DFT results

Compound & Symmetry & Case & measured & Theory & Remark & Result \\
\hline
BaMgGaSn2 & I-4m2 & - & - & r2SCAN & - & calculated energy gap 0.00 eV \\
InGa3AsSb3 & P3m1 & - & - & revTPSS & doubtful: it includes the strain energy of another functional's geometry & ΔEf -0.07 eV/atom \\
tetragonal ScZrCoZn & P4mm & sheared by +4.5% between the [001] and [100] axes & - & LDA & - & near-Fermi-level density of states (DOS, window half-width ≈ 0.2 eV) 0.990 states/eV per atom; Fermi velocity averaged over the Fermi surface 2.545 10⁵ m/s; maximum site-projected spin moment 0.000 μ_B \\
tetragonal TaTi2W3 & P4/mmm & - & - & r2SCAN & - & mean atomic volume 16.2 Å³ per atom \\
tetragonal LaRh2PtB & P4/mmm & - & - & RPA@r2SCAN & - & ΔEf -0.72 eV/atom \\
monoclinic In2Ga4AsP3BiSb & C2 & - & - & HSE06 & - & mean atomic volume 25.6 Å³ per atom \\
tetragonal Mg2ScZrAu2Ag2 & P-4m2 & - & - & PBEsol & - & elastic stiffness constant C33 134.3 GPa; elastic stiffness constant C44 52.01 GPa; polycrystalline Poisson's ratio ν (Hill average) 0.353; longitudinal wave velocity of the polycrystalline aggregate 4.089 km/s; transverse sound velocity vt of the polycrystalline aggregate 1.950 km/s; Debye temperature from elastic wave velocities 247.9 K \\
tetragonal Na3TaS4 & I-42m & - & - & HISS & - & me* 1.00 m_e \\
hexagonal diamond Si & P63/mmc & +2% biaxial strain in the (11-20) plane & - & SCC-DFTB (tight binding) & - & E_strained − E_unstrained 10.66 meV/atom; average in-plane stress (tensile positive) 4.107 GPa \\
orthorhombic La3LuS4F4 & Imm2 & - & - & r2SCAN+D4 & doubtful: it includes the strain energy of another functional's geometry & E_mix (ref. LaSF and LuSF, both P63/mmc) 23.38 meV/atom \\
rhombohedral Ba2AuCu & R3m & - & - & HSE06 & - & near-Fermi-level density of states (DOS, window half-width ≈ 0.2 eV) 0.501 states/eV per atom; Fermi velocity averaged over the Fermi surface 3.892 10⁵ m/s; GH 7.95 GPa; VRH Young's modulus 20.79 GPa; elastic stiffness constant C11 43.03 GPa; elastic stiffness constant C12 18.16 GPa \\
monoclinic ordered Al2As0.5Sb0.5Bi & P2/m & external pressure of 1.5 GPa & - & PBEsol & - & mean atomic volume 22.5 Å³ per atom \\
HfZr4S3Se7 & P3m1 & - & - & optB88-vdW & - & calculated energy gap 0.36 eV \\
tetragonal Y4LaAl5 & P4/mmm & with the lattice vectors of Y4ScAl5 & - & LDA & - & near-Fermi-level density of states (DOS, window half-width ≈ 0.2 eV) 0.322 states/eV per atom \\
triclinic NaAuHPS4 & P1 & - & - & r2SCAN & - & average distance from Na to its 2 nearest neighbors 2.767 Å \\
orthorhombic AlB2N3 & Cmc2_1 & - & - & PET-OMat-S (machine-learned potential) & - & directionally averaged lattice thermal conductivity κL at 300 K 99.25 W/(m K); average κL at 300 K (isotopically pure) 103.9 W/(m K) \\
rhombohedral ordered HgS0.4Se0.2Te0.4 & R3m & - & - & r2SCAN & - & mass per unit volume 7.658 g/cc; average distance from each atom to its closest neighbor 2.666 Å; length of lattice vector a 4.409 Å; lattice parameter c 54.13 Å; ⟨d⟩ from the Hg site to its 4 NNs 2.707 Å \\
CoRh2Ni & I-4m2 & - & - & rMS-RPBEl & - & near-Fermi-level density of states (DOS, window half-width ≈ 0.2 eV) 1.413 states/eV per atom; Fermi velocity averaged over the Fermi surface 2.387 10⁵ m/s; spin polarisation in the vicinity of the Fermi level -2.13 %; maximum site-projected spin moment 2.015 μ_B \\
orthorhombic BaAu2AlGe & F222 & - & - & r2SCAN & - & near-Fermi-level density of states (DOS, window half-width ≈ 0.4 eV) 0.417 states/eV per atom; highest zone-center phonon frequency of the computed cell 226.6 cm^-1 \\
monoclinic BaSr2NiO4 & C2/c & external pressure of 2.5 GPa & - & MACE-MPA-0+D3(BJ) (machine-learned potential) & - & lowest q = 0 optical phonon frequency ν_opt (minus sign if imaginary) 60.11 cm^-1 \\
orthorhombic Ca3Ag2 & Immm & - & - & PBEsol & - & mean atomic volume 28.0 Å³ per atom \\
orthorhombic AgPt3 & Pmmm & - & - & PBEsol & - & incompressibility 236 GPa \\
monoclinic Fe6IrRh2Au3 & C2/m & - & - & HSE06 & - & calculated energy gap 0.00 eV \\
trigonal Hf2TiSSe5 & P3m1 & - & - & r2SCAN+D3(BJ) & - & length of lattice vector a 3.668 Å; lattice parameter c 18.28 Å; mass per unit volume 6.483 g/cc; average distance from each atom to its closest neighbor 2.601 Å \\
hexagonal BaAgP & P-6m2 & -4.5% [0001] uniaxial strain & unstrained BaAgP (P63/mmc): volume = 25.76 Å³/atom (diffraction) & r2SCAN & - & mean atomic volume 25.4 Å³ per atom \\
K2SeI4 & I4/mmm & - & - & HSE06 & - & ΔEf -0.97 eV/atom \\
orthorhombic ordered FrMnBr0.5Cl2.5 & Amm2 & +0.8% [100] uniaxial strain & - & HSE06 & not the ground state & length of lattice vector a 6.436 Å; b-axis lattice constant 7.599 Å; lattice parameter c 13.12 Å; mass per unit volume 4.207 g/cc; average distance from each atom to its closest neighbor 2.809 Å; shortest Br–neighbor distance in the first coordination shell 2.723 Å \\
trigonal Nb3Se2Te4 & P3m1 & - & - & HSE06 & doubtful: it includes the strain energy of another functional's geometry & ΔEf -0.66 eV/atom \\
rhombohedral AuAlS2 & R-3m & +1% (0001) biaxial strain & - & PET-MAD-S 1.6 (machine-learned potential) & - & E_strained − E_unstrained 1.701 meV/atom; average in-plane stress (tensile positive) 1.358 GPa \\
tetragonal Zn2InHgAl2 & P4mm & - & - & PBEsol & - & mean atomic volume 18.5 Å³ per atom \\
orthorhombic PbCd2S3 & Imm2 & - & - & r2SCAN & - & low-frequency dielectric constant 10.7 \\
Ag2HgGeS2Te2 & C2 & - & - & LC-ωPBE & - & calculated energy gap 5.42 eV \\